{"compound": "tetragonal Cu3Ta2", "space_group": "#129", "method": "HSE", "computed bandgap energy [eV]": 0.00}
{"compound": "monoclinic FO2SeTl", "space_group": "#11", "system": "cell parameters taken from KSeO2F", "method": "SOGGA11", "average electron effective mass [mₑ]": 0.88}
{"compound": "orthorhombic CdCu3Mg2Y3", "space_group": "#38", "method": "DFT-LDA", "computed bandgap energy [eV]": 0.00}
{"compound": "MnFeCoPt", "space_group": "I-4m2", "method": "GGA-PBEsol", "remark": "not the ground state", "speed of sound (longitudinal, polycrystalline) [km s⁻¹]": 5.702, "polycrystalline shear wave velocity [km s⁻¹]": 3.221, "Debye temperature (elastic) [K]": 470.4}
{"compound": "rhombohedral Co3FeSc2", "space_group": "#166", "system": "+1.6% biaxial strain parallel to (0001), zero out-of-plane strain", "method": "TASK", "density of electronic states g(E) within roughly 0.2 eV on either side of the Fermi level [states/eV per atom]": 0.660, "electron spin polarization in an energy window around EF [%]": -58.67, "maximum spin magnetic moment on a single atom [μ_B]": 2.677}
{"compound": "hexagonal AgCuO4Y2", "space_group": "#187", "method": "HSE", "computed bandgap energy [eV]": 3.43}
{"compound": "BaFeNO5", "space_group": "Cm", "method": "r²SCAN", "maximum spin magnetic moment on a single atom [μ_B]": 3.760}
{"compound": "orthorhombic Cr3Fe", "space_group": "#63", "method": "GGA-PBEsol", "remark": "doubtful: the cells may be in different spin or electronic states, so their differences needn't come from the stated change", "density of electronic states g(E) within roughly 0.2 eV on either side of the Fermi level [states/eV per atom]": 1.151}
{"compound": "Ruddlesden–Popper O7Ru2Sr3", "space_group": "#139", "system": "biaxial ε∥ = -2%, (110) plane", "measured": "unstrained O7Ru2Sr3 (I4/mmm): volume = 12.96 Å³/atom (diffraction)", "method": "r²SCAN", "volume per atom [A^3/atom]": 12.8}
{"compound": "tetragonal GeIrPd", "space_group": "#129", "system": "biaxial ε∥ = +2%, (100) plane", "method": "GGA-PBEsol", "density of electronic states g(E) within roughly 0.2 eV on either side of the Fermi level [states/eV per atom]": 0.692, "mean in-plane normal stress in the tension-positive convention [GPa]": 4.284}
{"compound": "orthorhombic Ir5Ta3Ti3W", "space_group": "#35", "system": "10 GPa", "method": "r²SCAN", "density of electronic states g(E) within roughly 0.4 eV on either side of the Fermi level [states/eV per atom]": 0.580}
{"compound": "monoclinic FeSe2Tl", "space_group": "#12", "system": "-2% uniaxial strain parallel to [010]", "measured": "unstrained FeSe2Tl (C2/m): volume = 25.75 Å³/atom (diffraction)", "method": "MACE-MPA-0 (machine-learned potential)", "remark": "not the ground state", "volume per atom [A^3/atom]": 25.3}